| crystal | space group | functional | atomic volume [Å3/atom] | measured |
|---|---|---|---|---|
| monoclinic scandium niobium carbide (ScNb4C4) | C2/m | r2SCAN | 12.5 | - |
| tetragonal Fe5Si2B | I4/mcm | r2SCAN | 10.5 | - |
| triclinic Sr2Ge3O8 | P-1 | r2SCAN+rVV10 | 12.8 | - |
| CaMg2Sb2 | P-3m1 | r2SCAN | 28.5 | volume = 28.51 Å³/atom (diffraction) |